Calculated properties

MnGaAlTe3Se (P2)
functional: r2SCAN+rVV10
shear modulus G: 19 GPa
E: 48 GPa

Hf6Nb2Mn11 (P-6m2)
functional: r2SCAN meta-GGA
ρ: 10.00 g cm⁻³
decomposition energy ΔEd (compound minus competing phases): 61 meV/atom
atomisation energy per atom: 4.66 eV atom⁻¹
D(EF): 0.73 per eV per atom

MgFe4O5 (P-1)
functional: r2SCAN+U
K0: 170 GPa
experimental value: Mg0.2Fe0.8O (alloy, NaCl-type cubic, Fm-3m): bulk modulus = 148 GPa (300 K, hydrostatic static compression)

Na2Cd3S6 (P-4m2)
functional: QSGW
minimum vertical gap Eg,dir in qsGW: 2.32 eV

Cu2SiO4 (I41/amd)
functional: r2SCAN+U
average volume per atom: 10 A^3/atom

rock-salt nickel oxide
functional: r2SCAN+U
net spin moment: 0.0 μ_B/atom

ScPdBe2(3 1 1) surface (Fm-3m)
functional: r2SCAN meta-GGA
surface formation energy: 1.9 J/m2

CaZn2CoTe4 (P3m1)
functional: r2SCAN meta-GGA
ρ: 5.58 g cm⁻³
decomposition energy ΔEd (compound minus competing phases): 79 meV/atom
atomisation energy per atom: 3.07 eV atom⁻¹
D(EF): 0.16 per eV per atom

PdGa2Se4 (C2/m)
functional: r2SCAN+rVV10
average volume per atom: 24 A^3/atom

Cu2ScTiS4 (P3m1)
functional: r2SCAN meta-GGA
average volume per atom: 18 A^3/atom

BCN (Cm)
functional: r2SCAN+rVV10
net spin moment: 0.0 μ_B/atom

Cu5MnFe4In10O25 (Amm2)
functional: r2SCAN+U
shear modulus G: 46 GPa
E: 127 GPa